Calculated properties

Compound & Symmetry & Method & Result & experimental value \\
\hline
LiAg2RhBr6 & R3 & r2SCAN+rVV10 shifted to the HSE06 gap & computed excess of the optical onset over the energy gap 0.05 eV; direct absorption edge (α = 10 μm⁻¹) 2.55 eV; direct absorption coefficient at 589 nm 0.00 per μm; ideal PCE at 0.5 μm absorber thickness (direct transitions only) 15.5 % & - \\
LaY$_{5}$Al$_{4}$ & #123 & r²SCAN & ε$_{2}$ at 0.5 eV excluding the intraband (Drude) term 42; ε$_{2}$ at 0.75 eV excluding the intraband (Drude) term 32; ε$_{2}$ at 1 eV excluding the intraband (Drude) term 32; ε$_{2}$ at 1.25 eV excluding the intraband (Drude) term 33; ε$_{2}$ at 1.5 eV excluding the intraband (Drude) term 35; ε$_{2}$ at 2 eV excluding the intraband (Drude) term 27 & - \\
TiNi$_{4}$P$_{2}$ & #136 & r²SCAN & unscreened plasma energy of the conduction electrons 3.08 eV; smallest principal Drude plasma energy ħω_p 2.87 eV; energy of the lowest plasmon mode 20.06 eV; −ε′/ε″ (633 nm) 0.01; solar absorptance α$_{s}$ (opaque) 43 %; luminous transmittance of a 10 nm thick film 28 % & - \\
Mn$_{2}$VI$_{6}$ & #12 & r2SCAN+U+rVV10 & average electron effective mass 1.40 m_e & - \\
VMnPd$_{3}$ & #15 & r²SCAN & ΔE$_{f}$ -0.36 eV per atom & - \\
RbTiSnCl$_{6}$ & #5 & HSE & maximum absolute local magnetic moment on Ti (atomic-sphere integration) 0.82 μB & - \\
Hf2Ni2P3 & C2/m & r²SCAN & optical dielectric constant (real part, 633 nm) 2.6; ε″(633 nm) 16 & - \\
CsCaYF$_{6}$ & #74 & r²SCAN & electron effective mass for density of states calculations 0.59 m_e; 300 K effective density of conduction-band states N$_{C}$ 1.1e+19 cm⁻³; spacing of the two lowest CBs 1.49 eV; hole mass 15 m_e; valence band DOS mass 17 m_e; effective valence band density of states (300 K) 1.8e+21 cm⁻³ & - \\
RbV$_{2}$SbO$_{8}$ & #62 & r²SCAN & energy spacing of the two uppermost valence bands 0.00 eV & - \\
FeAuBr$_{5}$ & #15 & r2SCAN+U+rVV10 & g(E$_{F}$) 0.075 per eV per atom & - \\
ScNiRuGa & F-43m & r²SCAN & reflectance at 450 nm 45 %; reflectance at 550 nm 42 %; reflectance at 633 nm 48 %; reflectance at 650 nm 51 % & - \\
PdRh3Te6 & R3 & r²SCAN & mean Bader atomic volume of palladium 18.5 Å^3; mean Bader atomic volume of rhodium 18.2 Å^3; mean Bader atomic volume of tellurium 27.3 Å^3 & - \\
TiTa$_{3}$Fe$_{4}$ & #123 & r²SCAN & unscreened plasma energy of the conduction electrons 4.48 eV; smallest principal Drude plasma energy ħω_p 3.63 eV; energy of the lowest plasmon mode 20.94 eV; solar absorptance α$_{s}$ (opaque) 43 %; luminous transmittance of a 10 nm thick film 19 %; hyperbolic window width 0.00 eV & - \\
C$_{6}$H$_{8}$CoO$_{4}$ & #15 & r2SCAN+rVV10 & volume per atom 8.9 Å^3/atom & volume 9.14 Å³/atom (120 K, diffraction) \\
V$_{2}$Pd$_{9}$Sb & #123 & r²SCAN & n(Sb 5p) per atom summed over filled states 3.1; band center ε_5p − E$_{F}$ of occupied Sb states -4.92 eV & - \\
Au$_{3}$In$_{2}$Sn$_{2}$ & #12 & r²SCAN & mean Bader atomic volume of gold 24.9 Å^3; mean Bader atomic volume of indium 20.1 Å^3; mean Bader atomic volume of tin 25.5 Å^3 & - \\
Ti$_{4}$ZnC$_{2}$Bi & #187 & r²SCAN & unscreened plasma energy of the conduction electrons 3.80 eV; smallest principal Drude plasma energy ħω_p 1.96 eV; energy of the lowest plasmon mode 15.52 eV; −ε′/ε″ (633 nm) 0.07; solar absorptance α$_{s}$ (opaque) 42 %; luminous transmittance of a 10 nm thick film 29 % & - \\
Ca2LuReO6 & P21/c & r²SCAN & closest Re–O contact distance 1.95 Å; closest Lu–O contact distance 2.16 Å; closest Ca–O contact distance 2.34 Å & - \\
Pt$_{7}$Al$_{3}$ & #12 & r²SCAN & absorptive part ε$_{2}$ of the interband dielectric function averaged from 800 to 2500 nm 44 & - \\
LiTl2CdBr5 & Cmc21 & r2SCAN+rVV10 & E above hull 18 meV/atom; cohesive energy per atom 2.83 eV per atom; D$_{calc}$ 5.80 g/cm^3; SOC-corrected formation energy -1.114 eV per atom & - \\
SmAuSn & #186 & r²SCAN & samarium 5d density of states at the Fermi energy per eV per samarium atom 0.27; gold 5d density of states at the Fermi energy per eV per gold atom 0.034; tin 5s density of states at the Fermi energy per eV per tin atom 0.003; tin 5p density of states at the Fermi energy per eV per tin atom 0.073 & - \\
Sb$_{7}$O$_{5}$F$_{11}$ & #5 & r²SCAN & closest Sb–F contact distance 1.95 Å; closest Sb–O contact distance 2.00 Å & - \\
PuWN$_{3}$ & #161 & r²SCAN & average QTAIM charge of Pu 1.99 e; average QTAIM charge of W 2.56 e; average QTAIM charge of N -1.52 e & - \\
FeGe$_{2}$ & #225 & r²SCAN & average QTAIM charge of Fe 0.11 e; average QTAIM charge of Ge -0.06 e & - \\
Ba$_{3}$Ag$_{2}$Ga$_{9}$ & #71 & r²SCAN & n(Ga 4p) per atom summed over filled states 2.3; band center ε_4p − E$_{F}$ of occupied Ga states -2.67 eV & - \\
Y$_{3}$ScMg$_{12}$ & #123 & r²SCAN & ε$_{2}$ at 0.5 eV excluding the intraband (Drude) term 67; ε$_{2}$ at 0.75 eV excluding the intraband (Drude) term 48; ε$_{2}$ at 1 eV excluding the intraband (Drude) term 27; ε$_{2}$ at 1.25 eV excluding the intraband (Drude) term 17; ε$_{2}$ at 1.5 eV excluding the intraband (Drude) term 12; ε$_{2}$ at 2 eV excluding the intraband (Drude) term 9.9 & - \\
KTlPb$_{2}$Br$_{6}$ & #146 & r2SCAN+rVV10 & electron effective mass for density of states calculations 2.7 m_e; 300 K effective density of conduction-band states N$_{C}$ 1.1e+20 cm⁻³; spacing of the two lowest CBs 0.00 eV; hole mass 0.50 m_e; valence band DOS mass 0.48 m_e; effective valence band density of states (300 K) 8.3e+18 cm⁻³ & - \\
Ti$_{6}$AlSb & #38 & r²SCAN & smallest titanium–titanium separation d$_{min}$ 2.77 Å; closest Ti–Al contact distance 2.81 Å; closest Ti–Sb contact distance 2.84 Å & - \\
Ag4TeS4 & I4/m & r²SCAN & optical dielectric constant (real part, 633 nm) 6.8; ε″(633 nm) 2.5 & - \\
Li$_{3}$MnV(PO$_{4}$)$_{3}$ & #2 & r2SCAN+U & ΔE$_{f}$ -2.54 eV per atom & - \\
TiFeRhGe & #216 & r²SCAN & optical dielectric constant (real part, 633 nm) 9.9; ε″(633 nm) 19 & - \\
C$_{9}$H$_{23}$N$_{3}$Si & #2 & r2SCAN+rVV10 & m* of holes at 8° from the c-axis 3.0 m_e; hole effective mass m$_{h}$* at 8° from [010] 12 m_e; hole eff. mass (10° from bc-plane normal) 24 m_e & - \\